First-principles data

When Ca$_8$N$_2$P$_2$TeSe in Amm2, no. 38 is calculated with HSE06 (remark: without LO-TO splitting), the top zone-centre optical mode is 514 cm^-1.
We ran SOGGA on MgBaSe$_2$ in Cmcm, no. 63 (same cell size and shape as BaMgS$_2$) and found that its lowest zone-center optical phonon frequency (negative if imaginary) is -56.40 cm^-1.
We ran PBEsol on PbSiS2Se2 in C2, No. 5 (remark: without LO-TO splitting) and found that its top zone-centre optical mode is 529 cm^-1.
We ran PET-OMAD-S (machine-learned potential) on Mo$_5$Nb$_3$ in P-4m2, no. 115 and found that its elastic constant C$_{44}$ is 55.19 GPa, its ν$_{VRH}$ is 0.352, its longitudinal sound speed in the polycrystalline material is 5.648 km/s, its v$_t$ (polycrystal) is 2.698 km/s and its Debye temperature derived from elastic moduli is 358.3 K.
When TlGeGaF$_6$ in P3, no. 143 (same cell size and shape as TlSnGaF$_6$) is calculated with HSE06, the calculated lowest direct bandgap is 5.889 eV.
When InNaK$_2$I$_4$ in P2/m, no. 10 (uniaxial strain ε = +0.75% along [010]) is calculated with AM05, the calculated lowest direct bandgap is 2.889 eV.
We ran GFN1-xTB (tight binding) on zinc-blende carborundum (+0.75% [110]/[001] shear strain) and found that its ΔE vs. the undeformed cell is 0.347 meV per atom and its shearing stress (τ) is 1.327 GPa.
We ran PET-OMat-S (machine-learned potential) on AlCr$_5$ in P4/mmm, no. 123 and found that its enthalpy of formation is -0.03 eV/atom.
We ran PBEsol on IrTlTe$_2$ in P-3m1, no. 164 (same cell size and shape as KIrTe$_2$) (remark: without LO-TO splitting) and found that its top zone-centre optical mode is 175 cm^-1.
When L12 Pt$_3$V (uniaxial strain ε = +2% along [111]) is calculated with r2SCAN, the average volume per atom is 15.0 Å³ per atom. Experimentally, unstrained Pt3V (Pm-3m) has a volume of 14.59 Å³/atom (diffraction).
When beryllium peroxide in Pa-3, no. 205 ((001) in-plane biaxial strain of -1%) is calculated with PBEsol, the lowest zone-center optical phonon frequency (negative if imaginary) is 351.1 cm^-1, the direction-averaged optical dielectric constant is 3.810 and the n$_{avg}$ (long-wavelength limit, mean over directions) is 1.952.
When VKCl$_6$ in R-3, no. 148 is calculated with PET-OMAD-S (machine-learned potential), the lowest zone-center optical phonon frequency (negative if imaginary) is 47.78 cm^-1.
When GaAgI$_4$ in I-4, no. 82 (pressure: 3 GPa) is calculated with r2SCAN (remark: without LO-TO splitting), the top zone-centre optical mode is 226 cm^-1.
We ran evGW@r²SCAN on Ge$_2$BiSbSe$_5$ in Cm, no. 8 (uniaxial strain ε = -1% along [100]) and found that its calculated band-gap energy is 0.22 eV.
We ran HSE06+D3(BJ) on ReTaS$_3$Se in P3m1, no. 156 and found that its electronic DOS in a window of about ±0.2 eV centered on the Fermi energy is 0.533 states/eV per atom, its G$_H$ is 24.89 GPa, its polycrystalline Young's modulus (Hill) is 66.10 GPa, its elastic constant C$_{11}$ is 147.5 GPa, its elastic constant C$_{12}$ is 119.4 GPa and its elastic constant C$_{13}$ is -0.09 GPa.
We ran HSE06 on gamma-copper monoiodide in F-43m, no. 216 and found that its calculated band-gap energy is 2.60 eV. When it is measured, the band gap is 2.95 eV (298 K).
When NbHf$_3$C$_2$N$_2$ in Cmmm, no. 65 is calculated with PET-OMat-S (machine-learned potential), the enthalpy of formation is -1.28 eV/atom.
We ran HSE12s on In$_4$AlP$_4$Bi in Imm2, no. 44 (remark: doubtful) and found that its calculated band-gap energy is 0.24 eV.
We ran AM05 on Zn6SSeTe4 in P3m1, No. 156 and found that its calculated lowest direct bandgap is 0.540 eV.
When lithium hydride in R3m, no. 160 ((0001) in-plane biaxial strain of -4.5%) is calculated with LDA, the calculated band-gap energy is 2.81 eV.
When Ag$_4$S$_3$O$_3$ in P1, no. 1 ((100) in-plane biaxial strain of -2%) is calculated with LDA (remark: doubtful: the gap is so narrow that the bands may be crossed or inverted), the calculated band-gap energy is 0.10 eV.
We ran PET-OMat-S (machine-learned potential) on SnCdLi$_2$Se$_2$Te$_2$ in C2, no. 5 and found that its enthalpy of formation is -0.69 eV/atom.
We ran rVV10 on HgB$_2$Si$_8$N$_8$ in P-3m1, no. 164 and found that its average volume per atom is 19.5 Å³ per atom.
We ran HSE06 on Pt$_5$Mo in Cmmm, no. 65 and found that its average volume per atom is 15.1 Å³ per atom.
We ran optB86b-vdW on Tl2PbCl6 in P-3m1 (remark: doubtful: it relaxed to a cell whose proportions differ from the given one's by over 8%) and found that its average volume per atom is 27.8 Å³ per atom.
We ran GW (G0W0 from PBE) on Na2Li2Zn2SeS3 in Cm and found that its calculated band-gap energy is 2.94 eV.
We ran HSE06 on actinium sesquioxide in P-3m1, no. 164 (pressure: 16 GPa) and found that its ΔV/V is -11.75 %.
When GaInSc$_2$N$_4$ in P2/m, no. 10 is calculated with PBEsol on HSE06 bands + spin-orbit coupling (remark: doubtful), the electron mobility averaged over all directions at 300 K is 133.3 cm² V⁻¹ s⁻¹, the directionally averaged electron mobility in the plane of the applied strain at T = 300 K is 145.2 cm² V⁻¹ s⁻¹, the μ$_n$ (300 K, normal to strain plane) is 109.3 cm² V⁻¹ s⁻¹, the hole mobility at 300 K averaged over x, y and z is 80.69 cm² V⁻¹ s⁻¹, the mean μ$_p$ within the strained plane at T = 300 K is 76.15 cm² V⁻¹ s⁻¹ and the hole mobility μ$_h$ normal to the plane of strain at 300 K is 89.78 cm² V⁻¹ s⁻¹.
When Sn$_2$GeSi in P-6m2, no. 187 is calculated with r²SCAN+SOC, the average volume per atom is 27.9 Å³ per atom.
We ran MACE-MPA-0 (machine-learned potential) on OsNaCsO$_4$ in I-4, no. 82 and found that its average volume per atom is 23.8 Å³ per atom.
When CaNbSbO6 in Cm is calculated with PBEsol, the electron band mass is 0.71 mₑ.
When Ga$_4$Se$_3$S in P6$_3$mc, no. 186 ((0001) in-plane biaxial strain of +1.2%) is calculated with HSE06+D3(BJ), the lowest zone-center optical phonon frequency (negative if imaginary) is 15.18 cm^-1.